First-principles data

| formula | symmetry | system | method | remark | result | observed |
|---|---|---|---|---|---|---|
| KNaNdNbO5 | P4/nmm | - | r²SCAN | - | static permittivity 12.9 | - |
| wurtzite-stannite Cu2CdGeS4 | Pmn21 | - | r²SCAN | - | rms displacement at 298 K (Cu, a) 0.127 Å; rms displacement at 298 K (Cu, b) 0.128 Å; rms displacement at 298 K (Cu, c) 0.121 Å; rms displacement at 298 K (Cd, a) 0.119 Å; rms displacement at 298 K (Cd, b) 0.125 Å; rms displacement at 298 K (Cd, c) 0.117 Å | - |
| Sr5O(AsO4)3 | P63/m | - | r²SCAN | without LO-TO splitting | top optical phonon 871 cm-1 | - |
| Mg3In2Se6 | R3 | at 600 K | r2SCAN+rVV10 | - | lattice thermal conductivity within one 100 nm grain (a) 1.1 W/(m K); lattice thermal conductivity within one 100 nm grain (b) 1.1 W/(m K); lattice thermal conductivity within one 100 nm grain (c) 1.2 W/(m K) | - |
| Ba4ZrTi3O12 | I4mm | n-type carriers | r2SCAN+SOC | - | highest power factor over relaxation time (300 K) 8.3 ×10¹⁰ W/(m K² s); highest power factor over relaxation time (600 K) 30 ×10¹⁰ W/(m K² s); highest power factor over relaxation time (900 K) 57 ×10¹⁰ W/(m K² s) | - |
| α-LiSiON | - | calculated at 300 K | r²SCAN | - | median speed (heat carriers along the worst direction) 3.1 km/s; median lifetime (heat carriers along the worst direction) 15 ps | - |
| Sr3GeO5 | P-43m | - | r²SCAN | - | largest Pockels coefficient 4.01 pm/V; largest n3r 23.1 pm/V; largest n3r over the permittivity along the field 2.20 pm/V; refractive index 1.792 | - |
| Zr3O3N2 | Cm | calculated at 600 K | r²SCAN | - | frequency below which heat is carried in 100 nm grains (50%) 89 cm-1; frequency below which heat is carried in 100 nm grains (90%) 259 cm-1 | - |
| SnPO3F | P21/c | - | HSE | - | electronic permittivity 3.04; refractive index 1.74; birefringence 0.062; reflectance below the gap 0.073; electronic polarisability 8.39 Å³ per formula unit | - |
| AlTiN2 | P4/mmm | - | r²SCAN | without LO-TO splitting | top optical phonon 620 cm-1 | - |
| Cs3LaY2S6 | C2/m | calculated at 300 K | r2SCAN+rVV10 | - | frequency below which heat is carried in 100 nm grains (50%) 53 cm-1; frequency below which heat is carried in 100 nm grains (90%) 138 cm-1 | - |
| monoclinic gallium sesquisulfide | - | - | r²SCAN | - | highest mode slope 3.2 cm-1/GPa; highest mode Gruneisen parameter 0.29; least Gruneisen parameter of modes from 50 cm-1 -0.1; bulk modulus 36 GPa | bulk modulus 49 GPa (powder, high-pressure X-ray diffraction data of Lai et al.) |